DFT results

When alpha-cristobalite GeO₂ is calculated with PBEsol+D3(BJ), the calculated widest band gap in the vicinity of the Fermi level is 3.394 eV and the calculated HOMO-LUMO energy gap ΔEHL is 3.394 eV. In the lab, GeO2 (rutile, P42/mnm) shows a band gap of 4.6 eV (single crystal, spectroscopic ellipsometry).
We ran r2SCAN+rVV10 on Ni₂PtF₈(100) (space group C2/m) (t_film = 9.2 Å) (remark: not the ground state) and found that its valence band maximum below the vacuum level is 7.36 eV.
When a neutral chlorine vacancy (V_Cl) in a sheet of AgBrCl (36 atoms per supercell) is calculated with r2SCAN+D3(BJ)-ATM (remark: doubtful), the vacuum work function is 6.55 eV.
When Sc₅Ru₄Ga (space group P4/mmm) is calculated with vdW-DF2 (remark: doubtful: it includes the strain energy of another functional's geometry), the heat of formation is -0.63 eV atom⁻¹.
We ran DFT (PBEsol) on Ir₅Co(101̄0) (space group P6̄2m) (t_film = 4.0 Å) (remark: not the ground state) and found that its vacuum work function is 5.25 eV.
When Mg2AgAuO4 (space group Cmmm) is calculated with SevenNet-0 (machine-learned potential), the bulk elastic modulus is 101 GPa.
When gallium replacing beryllium (Ga_Be) (site 1 of 2) in MgBe₂Te₃ (space group Cc) (sublattice concentration 1/12) is calculated with hybrid DFT (HSE06), the calculated widest band gap in the vicinity of the Fermi level is 1.578 eV, the calculated HOMO-LUMO energy gap ΔEHL is 0.493 eV, the total magnetic moment per cell is 1 μ_B and the highest spin magnetic moment among all atomic sites is 0.240 μ_B.
When a neutral copper vacancy (V_Cu) in CaCu₄Si₃ (space group P4/mmm) (32 atoms per supercell) is calculated with EV93, the average DOS within approximately ±0.4 eV of the Fermi level is 0.384 states/eV per atom.
When Ni₈B₃C (space group P422) is calculated with DFT (PBEsol), the volume per atom is 8.4 Å3/atom.
We ran DFT (r2SCAN) on MgW₂O₆ (space group Pmn2₁) and found that its average DOS within approximately ±0.4 eV of the Fermi level is 0.333 states/eV per atom.
When PbSb2O6-type CaSb₂O₆ (space group P3̄1m) is calculated with DFT (PBEsol), the reciprocal of the direction-averaged inverse hole effective mass is 3.231 m_0.
We ran EAM (force field) on WFe₂Pt₃ (space group P4/mmm) and found that its volume per atom is 14.0 Å3/atom.
We ran DFT (r2SCAN) on a neutral Fe-on-Ir antisite in NbFeIr2 (space group P4/mmm) (32-atom cell) and found that its mean radial displacement of the defect's first coordination shell (positive outward) is -0.003 Å and its largest host-atom relaxation distance is 0.035 Å.
We ran SG4 on tin replacing gallium (Sn_Ga) in TaNiGa (space group P31m) (sublattice concentration 1/9) and found that its average DOS within approximately ±0.4 eV of the Fermi level is 0.618 states/eV per atom.
When LaIrZn(112̄0) (space group P6̄m2) (t_film = 10.8 Å) is calculated with PET-OMat-S (machine-learned potential), the E_surf is 0.95 J/m².
When CdGaNO (space group Pca2₁) is calculated with hybrid DFT (HSE06), the calculated direct gap Eg,dir is 1.664 eV.
When CuIn₃(010) (space group P2₁/m) (t_film = 11.8 Å) is calculated with hybrid DFT (HSE06), the average DOS within approximately ±0.2 eV of the Fermi level is 0.367 states/eV per atom.
When a neutral Ta vacancy (5-fold site) in Ta2TiC2Si (space group I4mm) (30-atom cell) is calculated with r2SCAN+SOC, the average DOS within approximately ±0.4 eV of the Fermi level is 0.357 states/eV per atom.
We ran DFT (PBEsol) on InAl2P2As (space group Cm) and found that its polycrystalline P-wave velocity is 5.843 km s⁻¹, its transverse wave speed cT in a polycrystalline solid is 3.230 km s⁻¹ and its Debye temperature from elastic constants is 378.2 K.
When hexagonal-diamond Ge (space group P6₃/mmc) is calculated with TM, the average DOS within approximately ±0.4 eV of the Fermi level is 0.060 states/eV per atom.
We ran r2SCAN+rVV10 on nickel replacing tantalum (Ni_Ta) (site 2 of 2) in 4H(b)-TaSe₂ (sublattice concentration 1/12) and found that its cell parameter a is 3.469 Å, its lattice parameter c is 25.34 Å, its mean dopant–neighbour distance over the 6 closest atoms is 2.579 Å and its change in average atomic volume is 0.212 %.
When FeAs4 (space group C2/m) is calculated with DFT (PBEsol), the volume per atom is 17.8 Å3/atom.
We ran hybrid DFT (HSE06) on CsRbAuCl(112̄0) (space group R3m) (t_film = 7.2 Å) and found that its ⟨dNN⟩ is 3.364 Å, its height difference between the highest and lowest nuclei in the film is 5.247 Å and its min. internuclear distance is 3.220 Å.
When Al substituting for Zn in Mg2ZnO3 (space group P42/mmc) (1 in 8) is calculated with DFT (r2SCAN), the cell parameter a is 5.569 Å, the lattice parameter c is 5.569 Å, the mean dopant–neighbour distance over the 4 closest atoms is 1.789 Å and the change in average atomic volume is -0.431 %.
When a (110) film of YNiCu (about 9 Å thick (on the ordered crystal's own axes), with Zn for the outermost Cu) is calculated with hybrid DFT (HSE06), the vacuum work function is 3.24 eV.
When a slab model of the (100) surface of ordered W₀.₅Mo₀.₅ (approximately 8 Å thick, with Ru on the outermost Mo sites) is calculated with rev-vdW-DF2, the average DOS within approximately ±0.2 eV of the Fermi level is 0.994 states/eV per atom.
When Bi substituting for Se in NbSn4S8Se2 (space group P-3m1) (1 in 6) is calculated with r2SCAN+D3(BJ) (remark: doubtful: the cells may differ in a second way, such as a distortion that only some of them made, so their differences needn't come from the stated change), the substitution energy E_sub is 1.51 eV.
We ran HSEsol on a slab model of the (112̄0) surface of ordered Hf₀.₇₅Ti₀.₂₅P (approximately 7 Å thick, with Sb on the outermost P sites) and found that its average DOS within approximately ±0.2 eV of the Fermi level is 0.426 states/eV per atom.
We ran DD-PBE0 on erbium replacing scandium (Er_Sc) in ordered Sc₀.₂Al₀.₈N (space group I4̄m2) (sublattice concentration 1/5) and found that its calculated HOMO-LUMO energy gap ΔEHL is 4.213 eV, its total magnetic moment per cell is 3 μ_B and its highest spin magnetic moment among all atomic sites is 2.969 μ_B.
We ran DFT (PBEsol) on lead replacing tin (Pb_Sn) in Ga₅AlSn (space group P4/mmm) (sublattice concentration 1/4) and found that its substitution energy E_sub is 0.17 eV.
When Ru₂Si(001) (space group C2/m) (t_film = 5.4 Å) is calculated with DFT (r2SCAN), the vacuum work function is 4.60 eV.
When a neutral Mg vacancy (site 2 of 3) in Sr2Mg4SnGe3 (space group P-4m2) (30-atom cell) is calculated with optB86b-vdW, the average DOS within approximately ±0.4 eV of the Fermi level is 0.358 states/eV per atom.